## RuIr [P4/mmm, No. 123], fixed NbIr cell
PET-OMAD-S (machine-learned potential) results
remark: without LO-TO splitting
highest zone-center phonon frequency: 114 cm-1

## CdO [Fm-3m, No. 225], biaxial ε_∥ = +0.75%, (111) plane
GGA-PBEsol results
remark: without LO-TO splitting
highest zone-center phonon frequency: 249 cm-1
measured: unstrained CdO (rocksalt, Fm-3m): highest zone-centre phonon 262 cm⁻¹ (infrared measurements)

## ScAuO2 [P63/mmc, No. 194]
GGA-PBEsol results
remark: without LO-TO splitting
highest zone-center phonon frequency: 692 cm-1

## PdAsSe [P213, No. 198]
GGA-PBEsol results
remark: without LO-TO splitting
highest zone-center phonon frequency: 228 cm-1

## HfRuN [P3m1, No. 156]
GGA-PBEsol results
remark: without LO-TO splitting
highest zone-center phonon frequency: 498 cm-1

## tetragonal Pt2Si, biaxial ε_∥ = -1.5%, (001) plane
PET-MAD-S 1.6 (machine-learned potential) results
remark: without LO-TO splitting
highest zone-center phonon frequency: 326 cm-1

## 3C-SiC, under 15 GPa pressure
PET-MAD-S 1.6 (machine-learned potential) results
remark: without LO-TO splitting
highest zone-center phonon frequency: 819 cm-1
measured: SiC (3C (zinc blende), F-43m) at ambient pressure: highest zone-centre phonon 797.5 cm⁻¹ (292 K, FTIR reflectance)

## MoRhAl2 [P4/mmm]
r²SCAN results
remark: without LO-TO splitting
highest zone-center phonon frequency: 399 cm-1

## cubic BaSnO3 [Pm-3m], at 20 GPa
PET-OMAD-S (machine-learned potential) results
remark: without LO-TO splitting
highest zone-center phonon frequency: 768 cm-1
measured: BaSnO3 (cubic perovskite, Pm-3m): highest zone-centre phonon 723 cm⁻¹ (single crystal, LO3 mode, flux-grown, far-IR spectroscopy)

## Al2NP [R-3m, No. 166]
DFT-LDA results
remark: without LO-TO splitting
highest zone-center phonon frequency: 500 cm-1

## Sn2SiO4 [Fd-3m]
GGA-PBEsol results
remark: without LO-TO splitting
highest zone-center phonon frequency: 780 cm-1

## 2H-ZnSe
GGA-PBEsol results
remark: without LO-TO splitting
highest zone-center phonon frequency: 215 cm-1
measured: ZnSe (zinc blende, F-43m): highest zone-centre phonon 205 cm⁻¹ (powder, 300 K, Raman scattering)